DFT (PBEsol) predicts that B₂NAs (Cm) has a formation energy of -0.05 eV per atom.
TPSS predicts that a neutral Ti vacancy (3-fold site) in Ti8C5 (R-3m) (26-atom cell, Ti-rich) (remark: doubtful: it includes the strain energy of another functional's geometry) has a formation energy E_f of 4.82 eV.
PET-OMAD-S (machine-learned potential) predicts that Ga₂AlAs₂Sb (Imm2) (remark: without LO-TO splitting) has a maximum zone-center phonon frequency (no LO-TO splitting) of 348 1/cm.
PBE+D3(BJ) predicts that a 2D sheet of SnSSe (P3̄m1) (1L nanosheet) has a cleavage energy Ecl of 0.34 J m⁻².
LAK predicts that FeCoPtNi9 (P3m1) has an electronic density of states near the Fermi level (within about 0.4 eV) of 0.761 states/eV per atom, a near-EF spin polarization of -63.20 % and a largest local magnetic moment (spin contribution) of 3.273 μB.
SevenNet-0 (machine-learned potential) gives a Pb₂Sn₄Se₃Te₃(1 1 0) slab (P2/m) (film 11.3 angstroms in thickness) a specific surface energy of 0.20 J m⁻².
r2SCAN meta-GGA gives MnPdGe (P-62m) a total magnetic moment per atom of 1.17 Bohr magnetons per atom. In experiments on it, the net moment is 1.17 μB/atom (at 6 K).
DFT (PBEsol) gives an ordered Ta₀.₅Nb₀.₅N(112̄0) slab (P6̄m2) (film 4.4 angstroms in thickness) an electronic density of states near the Fermi level (within about 0.2 eV) of 0.727 states/eV per atom.